Simulation summary

GaAlO3 (space group No. 8), -4.5% equibiaxial strain in (001), other strain components zero / PBEsol / theoretical energy band gap: 3.90 eV; vs experiment: GaAlO3 (alloy, R-3c): band gap 6.45 eV (film, XPS energy-loss onset)
ScSi2NbO8 (space group I-4m2) / PBE / bulk modulus B: 207 GPa
TiMnO4 (space group Cmmm) / PBE / frequency of the lowest Γ-point optical mode (negative values denote imaginary frequencies): 84.22 cm-1
MgH2 (magnesium dihydride) (space group No. 74), starting from the C2/m structure / LAK / total energy with respect to the rutile-type structure: 96.76 meV per atom
Sb4S4BrI3 (space group Pm), -0.5% uniaxial strain along [001] / HSE06@PBE / theoretical energy band gap: 2.14 eV
TaNbCN (space group No. 156), -1.2% isotropic strain within the (11-20) plane / PBEsol / N(E) within ~0.2 eV of EF: 0.597 states/eV per atom / energy relative to the unstrained structure: 2.207 meV per atom / average in-plane normal stress (+ tensile, − compressive): -2.143 GPa
Hf2Ti2AlN3 (space group No. 164) / PBE / N(E) within ~0.4 eV of EF: 0.292 states/eV per atom
Fe3Pt2Ni3 (space group No. 47), shear strain of +1.5% between the [100] and [010] directions / PBE / mean nearest-neighbour distance: 2.597 angstrom / distance from iron to the closest atom in its first coordination shell: 2.597 angstrom / maximum distance from Fe to its first-shell neighbors: 2.636 angstrom